Calculated properties

SnGaCuAuLa [No. 129], 1 + 1 superlattice
functional: WC
calculated band gap: 0.00 eV

IrCo3TaNb [No. 160]
functional: BLYP
calculated band gap: 0.00 eV

Li2Nb2FeRuPb2 [P-4m2], 2 + 2 superlattice
functional: LC-ωPBE
remark: doubtful: differences from other cells or methods may come from unequal k-meshes, smearings or other settings
calculated band gap: 5.36 eV

L10 NiCo, 1 + 1 superlattice
functional: GW (G₀W₀@PBEsol)
calculated band gap: 0.00 eV

Bi2CaO4 [No. 12]
functional: TASK
calculated band gap: 3.21 eV

Fe2PrLaGe6 [No. 31], 2 + 2 superlattice
functional: r²SCAN
calculated band gap: 0.00 eV

BiHfSb [No. 129], 1 + 1 superlattice
functional: HSE06
calculated band gap: 0.00 eV

Ag8InSbBi2 [No. 115], 1 + 1 superlattice
functional: EV93
calculated band gap: 0.00 eV

CuInRb2Cl6 [No. 225]
functional: r²SCAN
remark: doubtful: the gap is so narrow that the bands may be crossed or inverted
calculated band gap: 0.10 eV

TiBrClI2 [Cmmm], 2 + 2 superlattice
functional: HSE06+D3
calculated band gap: 1.38 eV

Mn2FePb3 [Cmmm]
functional: PBEsol+DMFT
calculated band gap: 0.00 eV

Hg3ZnS2Te2 [P3m1]
functional: TASK
calculated band gap: 0.00 eV

CuBa2As [No. 225]
functional: HSE06
calculated band gap: 0.66 eV

ordered Zr0.5Ti0.5Si0.5Ge0.5 [No. 47], 1 + 1 superlattice
functional: PBEsol
calculated band gap: 0.00 eV

Y2CuInC [P4/mmm]
functional: LDA+U
calculated band gap: 0.00 eV

ordered Ba0.5Sr0.5NiZnSi2 [No. 21]
functional: HLE17
calculated band gap: 0.00 eV

ordered AgAl0.5Ga0.5O2 [No. 164], 3 + 3 superlattice
functional: vdW-DF2
calculated band gap: 1.04 eV

AgNiCu2Co2 [No. 8], 2 + 2 superlattice
functional: vdW-DF-cx
calculated band gap: 0.00 eV

ordered HfTiTe1.5Se1.5 [No. 6], 1 + 1 superlattice
functional: HSE06
calculated band gap: 0.00 eV

BaSrCd2Bi2H2 [P21/m], 2 + 2 superlattice
functional: M08-SO
calculated band gap: 2.42 eV

Al2Pt3Co [No. 8]
functional: PBEsol
calculated band gap: 0.00 eV

hcp silver [No. 194]
functional: rSCAN
calculated band gap: 0.00 eV
lab value: Ag (Fm-3m): band gap = 0 eV (a metal, no gap)

ordered Mo0.5W0.5Al5 [No. 149], 1 + 1 superlattice
functional: mBEEF
calculated band gap: 0.00 eV

CVMo [No. 156], 1 + 1 superlattice
functional: HSE06
calculated band gap: 0.00 eV
lab value: CVMo (hexagonal): band gap = 0 eV (a metal, no gap)

CuAlBr4 (copper(I) tetrabromoaluminate) [No. 82]
functional: DSH
calculated band gap: 6.22 eV
lab value: CuAlBr4 (P-42c): optical gap = 4.39 eV (powder, diffuse reflectance onset)

InNi2CoSb [No. 187]
functional: LDA
calculated band gap: 0.00 eV

PtIrRh6 [No. 123], 1 + 1 superlattice
functional: rSCAN
calculated band gap: 0.00 eV

HfV2P [Cmcm]
functional: r2SCAN-L
calculated band gap: 0.00 eV

GaAlTeSSe [No. 9], 1 + 1 superlattice
functional: HSE06
calculated band gap: 2.65 eV

ZnPbSeTe, free-standing 2D crystal, two layers, turned 180°, Se over Zn
functional: HISS
calculated band gap: 1.69 eV

wurtzite-derived zinc antimony nitride [No. 36]
functional: PBE0
calculated band gap: 2.24 eV
lab value: Zn2SbN3 (alloy, P63mc): band gap = 1.55 eV (film, 4.25 K, near-band-edge photoluminescence)

rutile tin dioxide [No. 136]
functional: AM05
calculated band gap: 0.75 eV
lab value: band gap = 3.6 eV (300 K, optical)